DFT results

WMo3Se2Te6 in Imm2 (+0.75% shear strain between [001] and [100]) was studied in rVV10, where its average distance from each atom to its closest neighbor equals 2.702 Å, its distance from tungsten to the closest atom in its first coordination shell equals 2.752 Å and its largest W–ligand distance in the first coordination shell equals 2.761 Å.
Within rev-vdW-DF2, Al₂S₃ in Cc, monoclinic is found to have a hole eff. mass (directional harmonic avg.) of 1.418 m0.
RbPbI2Br in Pmmm was studied in PBEsol+D3(BJ), where its volume per atom equals 40.6 Å³ per atom.
Within DFT-r2SCAN, Co3Ni3Cd2C2 in P4mm is found to have a N(E) within ~0.2 eV of E_F of 0.562 states/eV per atom, a spin polarisation of the electronic states near the Fermi level of -36.76 % and a largest single-site spin moment (m_max) of 1.545 Bohr magnetons.
W2CrS6O3 in Cmmm was studied in DFT-PBEsol, where its ρ_calc equals 3.963 g/cm3, its average distance from each atom to its closest neighbor equals 2.013 Å, its lattice constant a equals 8.557 Å, its unit-cell edge length b equals 17.36 Å, its c-axis lattice parameter equals 3.723 Å and its average distance from the Cr site to its 2 nearest neighbors equals 1.862 Å.
In the lab, BiSbSe2Te (R3m) shows a highest zone-centre phonon of 186.6 cm⁻¹ (5 K, polarised Raman scattering). BiSbSe2Te in R3m was studied in optB88-vdW (remark: without LO-TO splitting), where its top zone-centre optical mode equals 171 1/cm.
Within DFT-PBE, Cu in Fm-3m (at 2.5 GPa) is found to have a N(E) within ~0.2 eV of E_F of 0.295 states/eV per atom and an avg. Fermi velocity v_F of 10.95 10⁵ m/s.
La₂YAlO₆ in P6̄m2, hexagonal was studied in mBJ (remark: doubtful), where its hole eff. mass (directional harmonic avg.) equals 2.748 m0.
Within MS2, PbCdS2 in P3m1 is found to have a calculated minimum vertical band gap of 1.937 eV.
Within DFT-r2SCAN, HfPd in Cmcm, orthorhombic (remark: without LO-TO splitting) is found to have a top zone-centre optical mode of 179 1/cm.
LaScO₃ in R3̄c, rhombohedral (pressurized to 2 GPa) was studied in SCAN, where its electron effective mass m* equals 1.14 m0.
Within SevenNet-0 (machine-learned potential), AuInH₄ in Cmmm, orthorhombic (remark: doubtful: it includes the strain energy of another functional's geometry) is found to have an E_f of 0.33 eV/atom.
Mg3P2 in P-3m1 (+1% biaxial strain in the (0001) plane) was studied in DFT-PBEsol (remark: without LO-TO splitting), where its top zone-centre optical mode equals 327 1/cm.
Within GLLB-SC, NaInSe₂ in R3̄m, rhombohedral (uniaxial strain ε = -1.2% along [11̄00]) is found to have a calculated minimum vertical band gap of 2.465 eV.
Within DFT-r2SCAN, MgHg₇O₈ in P3m1, trigonal is found to have an E_f of -0.53 eV/atom.
Experimentally, GeTe (distorted rock salt, R3m) at ambient pressure has a band gap of 0.6 eV. cubic GeTe (pressurized to 2 GPa) was studied in PBE0 (remark: doubtful: the step to a band edge, which was taken from another method's bands, may not hold here), where its calculated E_gap equals 0.77 eV.
Within DFT (LDA), TaNbO₅ in Pm, monoclinic (uniaxial strain ε = +2% along [001]) is found to have a lattice constant a of 3.790 Å, a c-axis lattice parameter of 6.848 Å, a ρ_calc of 6.303 g/cm3, a largest O–ligand distance in the first coordination shell of 2.231 Å and a mean transverse normal strain of -0.907 %.
Within PET-OMAD-S (machine-learned potential), Cu₃Zn₂Al₅ in Cm, monoclinic (uniaxial strain ε = -1.2% along [001]) is found to have a strain-induced change in total energy of 0.529 meV atom⁻¹ and an axial stress under uniaxial loading (tensile positive) of -0.985 GPa.
Fe₆PtAu in P4/mmm, tetragonal was studied in DFT-PBEsol, where its E_f equals 0.05 eV/atom.
InGaS₂ in P6̄m2, hexagonal (+2.25% equibiaxial strain in (0001)) was studied in DFT (LDA), where its volume per atom equals 23.5 Å³ per atom.
Experimentally, unstrained Sb2S3 (Pnma) has a volume of 24.25 Å³/atom (diffraction). Sb2S3 in C2/m (-3% uniaxial strain along [100]) was studied in PBE+D3(BJ), where its volume per atom equals 23.6 Å³ per atom.
Within SCAN, a two-dimensional structure of Ge₂NCl is found to have a CBM depth below vacuum of 4.10 eV.
As measured, CaF2 (Fm-3m) has a Debye temperature of 474 K (representative value). CaF₂ in Pnnm, orthorhombic was studied in DFT-PBEsol, where its elastic Debye temperature θ_D equals 392.7 K.
Within SCAN, Ba₂PbSnO₆ in P4/mmm, tetragonal (remark: doubtful) is found to have a N(E) within ~0.2 eV of E_F of 0.031 states/eV per atom.